First-principles data

Compound & Symmetry & System & Theory & Remark & Result & experiment \\
\hline
SmRhSn & P-62m & - & DFT-r2SCAN & - & enthalpy of formation -0.94 eV atom⁻¹ & - \\
ordered Ba0.5Sr0.5CuO2 & P4/mmm & - & DFT-r2SCAN & - & magnetization M 0.00 μ_B/atom & - \\
Li2Ta3N5 & C2/m & - & DFT-r2SCAN & - & cell volume per atom 9.9 Å³/atom & - \\
Cs2Ni3F8 & C2/m & - & r2SCAN+DMFT at 600 K & - & relative spectral weight of the magnetic ions at the poorer edge of that gap 75 % & - \\
LiCu2SbS4 & I-4 & - & r2SCAN+rVV10 & - & cell volume per atom 19.6 Å³/atom & - \\
Nb4GaC2 & P6_3/mmc & (10-10) surface & DFT-r2SCAN & - & surface energy γ 2.39 J/m2 & - \\
Sr3Sc4O9 & R32 & - & r2SCAN+rVV10 & - & cell volume per atom 13.6 Å³/atom & - \\
PtSe & P4_2/mmc & - & DFT-r2SCAN & - & density 10.51 g/cm^3; decomposition energy ΔE_d (compound minus competing phases) 17 meV/atom; atomisation energy per atom 4.48 eV atom⁻¹ & - \\
Fe2Co2Al & R-3m & - & DFT-r2SCAN & - & modulus of elasticity in shear 106 GPa; Young's modulus 265 GPa & - \\
LiNi2GaO4 & Cmmm & - & r2SCAN+U & - & modulus of elasticity in shear 104 GPa; Young's modulus 262 GPa & - \\
β-Li3TaO4 & C2/c & - & the RPA on the volume (on r2SCAN's orbitals) & - & equilibrium volume V_0 within the random phase approximation (RPA) 9.29 Å³/atom & volume = 9.39 Å³/atom (diffraction) \\
TmCoCl & P-3m1 & - & r2SCAN+rVV10 & 4f moments left out & 2D magnetization M_2D of a freestanding layer 17.5 μB per nm² & - \\
Th4Pd15Cd & P4/mmm & (115) surface & DFT-r2SCAN & - & surface energy γ 1.36 J/m2 & - \\
Sr2WO5 & C2/m & - & DFT-HSE06 & - & magnetization M 0.00 μ_B/atom & - \\
SrCoRuO5 & C2/c & - & DFT-r2SCAN & - & density 5.30 g/cm^3; decomposition energy ΔE_d (compound minus competing phases) 41 meV/atom; atomisation energy per atom 5.12 eV atom⁻¹ & - \\
Ag4CdGe2S7 & Cc & - & DFT-r2SCAN & - & bulk modulus B 53 GPa & - \\
Sc9Ga3O2 & P-3m1 & - & DFT-r2SCAN & - & bulk modulus B 94 GPa & - \\
NdFe2Al & Pmma & - & DFT-r2SCAN & - & cell volume per atom 18.4 Å³/atom & - \\
Mn2Fe3W(PO4)6 & R3 & - & r2SCAN+U & - & magnetization M 0.11 μ_B/atom & - \\
Sr4Mo3O10 & I4/mmm & - & r2SCAN+DMFT at 600 K, paramagnetic & - & DMFT local moment μ_loc (instantaneous) 1.804 Bohr magnetons; DMFT local moment m_loc on long timescales 0.67 Bohr magnetons; E_g (DMFT, paramagnetic) 0.0 eV & - \\
Ba4B2ON4 & Cmce & - & DFT-r2SCAN & - & modulus of elasticity in shear 18 GPa; Young's modulus 49 GPa & - \\
fluorite-type AuIn2 & - & (110) surface & DFT-r2SCAN & - & surface energy γ 0.69 J/m2 & - \\
PbZrO4 & P2/c & - & HSEsol & - & enthalpy of formation -2.22 eV atom⁻¹ & - \\
Mn3Co4Ge & I4/mmm & - & DFT-r2SCAN & - & density 8.55 g/cm^3; decomposition energy ΔE_d (compound minus competing phases) 37 meV/atom; atomisation energy per atom 4.25 eV atom⁻¹; electronic DOS g(E_F) 0.63 per eV per atom & - \\